Simulation summary

Crystal	Space group	Case	Functional	Remark	Result	observed
B2 PtAl	Pm-3m	(110) surface, 6.5 Å film	vdW-DF-cx	-	workfunction 4.9 eV	-
TaNbW2S8	P3m1, #156	-	optPBE-vdW	-	electronic DOS in a window of about ±0.4 eV centered on the Fermi energy 0.350 states/eV per atom	-
Sr2Pd5Au5	Pmmm	Ba substituting for Sr (next to 6 Au and 12 Pd), 1 in 4	GGA-PBEsol	-	substitution energy 0.0 eV	-
TbCuSb2	P4/nmm, #129	(100) slab, film 4.3 angstroms in thickness	GGA-PBEsol	-	surface energy per unit area 0.8 J m-2	-
ScHfIrPd	F-43m, #216	-	GGA-PBEsol	-	elastic tensor component C44 66.81 GPa; Voigt-Reuss-Hill Poisson ratio ν_VRH 0.389; longitudinal wave speed c_L in a polycrystal 4.248 km s⁻¹; S-wave velocity of the polycrystalline material 1.813 km s⁻¹; Debye characteristic temperature from elastic data 236.9 K	-
SnBr2	P63/m	neutral Br interstitial, 36-atom cell	LDA	-	M_tot per cell 1 μ_B; largest local magnetic moment (spin contribution) 0.190 μ_B	-
Ru3PtGa4	R-3m, #166	neutral Ga vacancy (8-fold site), 32-atom host supercell, chemical potentials taken from the elemental phases	HSE	doubtful: it includes the strain energy of another functional's geometry	energy of formation 3.2 eV	-
InSb2Te4	R-3m, #166	-	rev-vdW-DF2	-	atomic volume 32 Å³ per atom	-
La5Ag4Sn	P4/mmm, #123	-	GGA-PBEsol	-	atomic volume 27 Å³ per atom	-
Ta2WO6	C2/m, #12	-	HSE	-	computed energy band gap 0.0 eV	-
La2IrRh2Hg	C2/m, #12	-	optB88-vdW	doubtful: it includes the strain energy of another functional's geometry	mixing enthalpy with respect to R-3m La2Rh3Hg and R-3m La2Ir3Hg -3.349 meV per atom	-
SrAgBiSe3	P21/m, #11	substitutional Sb on the Bi site, 1 out of 4	r²SCAN	-	substitution energy 0.5 eV	-
half-Heusler MgPtSn	-	neutral Pt vacancy, 24-atom host supercell, chemical potentials taken from the elemental phases	rMS-RPBEl	-	energy of formation 2.2 eV	-
Ti2ZnAl2Ga	P2/m	-	r2SCAN+D3(BJ)-ATM	doubtful: it includes the strain energy of another functional's geometry	mixing enthalpy with respect to Cmmm Ti2ZnAl3 and Cmmm Ti2ZnGa3 -5.812 meV per atom	-
W2Al	P-3m1, #164	-	EAM (force field)	-	bulk modulus B_0 207 GPa	-
Ti2Co3Ni	R-3m, #166	substitutional Sc on the Ti site, 1 out of 8	MVS	doubtful: the cells may be in different spin or electronic states, so their differences needn't come from the stated change	electronic DOS in a window of about ±0.4 eV centered on the Fermi energy 1.078 states/eV per atom	-
A15 V3Ge	Pm-3n	-	GGA-PBEsol	-	atomic volume 13 Å³ per atom	volume 13.55 Å³/atom (diffraction)
BaAg2In2	P4/nmm, #129	(100) slab, film 9.5 angstroms in thickness	HSE	-	electronic DOS in a window of about ±0.2 eV centered on the Fermi energy 0.625 states/eV per atom	-
NaAg3ZrS4	P-43m, #215	-	GGA-PBEsol	-	ΔH_f -0.8 eV per atom	-
In5N2PAs2	Imm2, #44	neutral N vacancy, periodic cell with 30 atoms	r²SCAN	-	electronic DOS in a window of about ±0.4 eV centered on the Fermi energy 0.139 states/eV per atom	-
HfTa5Mo4	P4/mmm, #123	(110) slab, film 6.8 angstroms in thickness	r²SCAN	-	workfunction 4.7 eV	-
Zr2RuZn	P4/mmm, #123	(110) slab, film 6.9 angstroms in thickness	r2SCAN+D3(BJ)-ATM	-	workfunction 4.0 eV	-
Mg4SnTe4Se	Cm, #8	-	PET-OMat-S (machine-learned potential)	-	atomic volume 35 Å³ per atom	-
LaTaGe	P4/nmm, #129	-	r²SCAN	-	cell length a 4.078 Å; lattice constant c 8.448 Å; crystallographic density D_x 9.276 g/cm^3; ⟨d_NN⟩ 2.866 Å; separation of the closest pair of atoms 2.754 Å	-
Zr3VN	C2/m	-	r²SCAN	-	crystallographic density D_x 6.324 g/cm^3; ⟨d_NN⟩ 2.136 Å; cell length a 7.046 Å; cell length b 9.998 Å; lattice constant c 6.096 Å; angle β between the conventional lattice vectors a and c 124.1 degrees	-
SrMgZn	P-6m2, #187	(11-20) slab, film 9.6 angstroms in thickness	GGA-PBEsol	-	electronic DOS in a window of about ±0.2 eV centered on the Fermi energy 0.941 states/eV per atom	-
Ba3Sr2Al5Sn	P-6m2	Hg substituting for Al (4-fold site), 1 in 20	r²SCAN	-	electronic DOS in a window of about ±0.4 eV centered on the Fermi energy 0.400 states/eV per atom	-
Sr2RuGa	R3m, #160	substitutional Al on the Ga site, doped with 25% aluminum	r2SCAN+D3(BJ)-ATM	-	electronic DOS in a window of about ±0.4 eV centered on the Fermi energy 0.643 states/eV per atom	-
Sr2IrAuC	P4/mmm	Si substituting for C, 1 in 6	GGA-PBEsol	-	electronic DOS in a window of about ±0.4 eV centered on the Fermi energy 0.375 states/eV per atom	-
Mg4In3	Immm, #71	(110) slab, film 7.8 angstroms in thickness	MGGAC	doubtful	electronic DOS in a window of about ±0.2 eV centered on the Fermi energy 0.316 states/eV per atom	-
AgSn2As3	Cc, #9	substitutional Al on the Sn site (site 2 of 2), 1 out of 12	r2SCAN+rVV10	doubtful: it includes the strain energy of another functional's geometry	substitution energy -0.7 eV	-
Zr2Ga	P63/mmc, #194	(10-10) slab, film 4.2 angstroms in thickness	r2SCAN+D3(BJ)	-	workfunction 3.7 eV	-